Calculated properties

According to r²SCAN, CuNi4S8 in F-43m, cubic has a calculated band gap Eg of 0.00 eV.
At the evGW0 level, MgZn2Te3 in Cc, monoclinic shows a calculated band gap Eg of 3.07 eV.
According to DD-RSH-CAM with spin-orbit coupling, AgGa5Se8 in P-42m, tetragonal has a calculated band gap Eg of 1.83 eV.
According to r²SCAN, CuAl in Pm-3m, cubic has a calculated band gap Eg of 0.00 eV. In experiments on CuAl (C2/m), the band gap is 0 eV (metallic, no gap).
According to HSE, ordered Hg0.5Zn0.5Se in P-4m2, tetragonal has a calculated band gap Eg of 0.91 eV.
At the r2SCAN+rVV10 level, Cs2Hg3I8 in Cm shows a calculated band gap Eg of 2.03 eV.
At the r2SCANh level, alpha-Cu3V2O8 in P-1 shows a calculated band gap Eg of 2.61 eV. When it is measured, the band gap is 2.18 eV (powder, diffuse reflectance).
At the r²SCAN level, NaCaBO3 in Pc, monoclinic shows a calculated band gap Eg of 4.65 eV.